First-principles data

AgCu6In (P-6m2), neutral Cu vacancy (site 2 of 2), 24-atom cell; r²SCAN; mean outward relaxation of the nearest neighbours around the defect: -0.008 angstrom; maximum change in position of a host atom: 0.189 angstrom
Nb₂WMo₃ (010) (Cmmm), t_film = 20.2 Å; r²SCAN (remark: doubtful); near-Fermi-level density of states (DOS, window half-width ≈ 0.2 eV): 0.551 states/eV per atom
TaCo₂NiSi₅ (11-20) (P3m1), t_film = 5.7 Å; HSE06; vacuum work function: 4.81 eV
SnSiS3 (R3c); LDA (remark: doubtful: it includes the strain energy of another functional's geometry); mixing energy relative to Si₂S₃ and Sn₂S₃ in the R-3 structure: -43.82 meV/atom
YbMgSi (Pnma); HSE06; near-Fermi-level density of states (DOS, window half-width ≈ 0.4 eV): 0.113 states/eV per atom
LaBi₃ (100) (I4/mmm), t_film = 11.8 Å; r²SCAN; E_surf: 0.55 J/m^2
Ge₂Sb₂SeTe₄ (010) (Cm), t_film = 5.9 Å; HSEsol (remark: doubtful: it includes the strain energy of another functional's geometry); E_surf: 0.09 J/m^2
zinc-blende CuI; HSE06; calculated Eg: 2.64 eV [lab value: band gap = 2.95 eV]